Simulation summary

TiNb5 [Cmmm] (at 5 GPa) was studied in DFT (PBEsol), where its average volume per atom equals 17 Å³ per atom.
Within HSE06 hybrid DFT, orthorhombic ordered K0.5Rb1.5PdH2 [No. 38] is found to have a computed VBM–CBM gap of 1.6 eV.
Within rVV10, hexagonal BCaIr [No. 187] is found to have an average volume per atom of 17 Å³ per atom.
Within r2SCANh, hexagonal BaINSr [No. 186] is found to have a computed E_g (direct) of 2.548 eV.
Sr2O5I [C2] was studied in DFT (PBEsol) (remark: without LO-TO splitting), where its highest-frequency Γ mode without LO–TO splitting equals 649 cm⁻¹.
H5NCl2 [Imm2] (at 4 GPa) was studied in PBEsol+D3(BJ), where its average volume per atom equals 11 Å³ per atom.
Within MACE-MPA-0 (machine-learned potential), orthorhombic HgTi [No. 51] is found to have an average volume per atom of 19 Å³ per atom. When HgTi (P4/mmm) is measured, the volume is 18.29 Å³/atom (diffraction).
Within EV93, MgGa2Se4 [I-42m] is found to have a directionally averaged hole effective mass (harmonic mean) of 0.745 m₀.